At the HSE06 level, TlGeClF2 (#11) shows a calculated minimum direct band gap of 4.46 eV. According to HSE06, GaSCl (#62) has a calculated minimum direct band gap of 4.23 eV. At the r2SCAN level, FeSbSe (#14) shows a calculated minimum direct band gap of 0.78 eV. According to HSE06, KSbP2S6 (P21) has a calculated minimum direct band gap of 3.11 eV and a calculated band gap in the presence of spin-orbit coupling of 3.04 eV. Experimentally, it has an optical gap of 2.9 eV (give or take 0.1, at room temperature, by diffuse reflectance, on a powder) and a band gap of 2.9 eV (powder, 295 K, UV-vis diffuse reflectance).